Crystal  Space group  Method  Volume [Å³ per atom]  observed
Mn2Hf  P6_3/mmc  SevenNet-0 (machine-learned potential)  14  volume = 14.79 Å³/atom (diffraction)
GaIn2Sb3  P3m1  PET-OMat-S (machine-learned potential)  34  -
Sb4Se5S  Pmn2_1  SevenNet-0+D3(BJ) (machine-learned potential)  26  -
Ca6As2ICl2Br3  Pmm2  SevenNet-l3i5 (machine-learned potential)  30  -
Ta2O5  Cm  r²SCAN  13  Ta2O5 (Pmmm): volume = 12.73 Å³/atom (diffraction)
BiSb (bismuth antimonide)  Pm-3m  PET-OMat-S (machine-learned potential)  30  -
L12 NbCo3  Pm-3m  PBEsol  12  -
TiZrMoHfO8  P2  PET-OMat-S (machine-learned potential)  13  -
GeSSe  P3m1  PBE+D3(BJ)  21  -
orthorhombic tungsten diphosphide  -  PBE  15  volume = 14.64 Å³/atom (diffraction)
Sn2SiGe3  Cm  PBE+D3(BJ)  26  -
SnSi2GeO8  P-1  PBEsol  9  -
Zn2PI  P3m1  PBEsol  25  -
Al8Cu3PtNiCo3  Pmm2  PBEsol  12  -
Zn4TeS3  P-43m  PBE  22  -
Bi4SSe3Te2  C2/m  PBE+D4  30  -
ZrSi2N4  Pm  PBE  12  -
Al4Ga5InSb10  Pm  PBEsol  29  -
MoTa3S8  Cm  PBE+D3(BJ)  18  -
rock-salt silicon carbide  -  PBE  8  SiC (51-layer polytype, R3m): volume = 10.34 Å³/atom (diffraction)
Si2GeO6  C222  rigid-ion Morse (force field)  15  -
NbW3SeS3Te4  Pm  PBE+D3(BJ)  21  -
Sn2SiGeO8  P1  PBEsol  17  -
CaSnO3 (calcium stannate)  Pnma  PBE  13  volume = 12.42 Å³/atom (diffraction)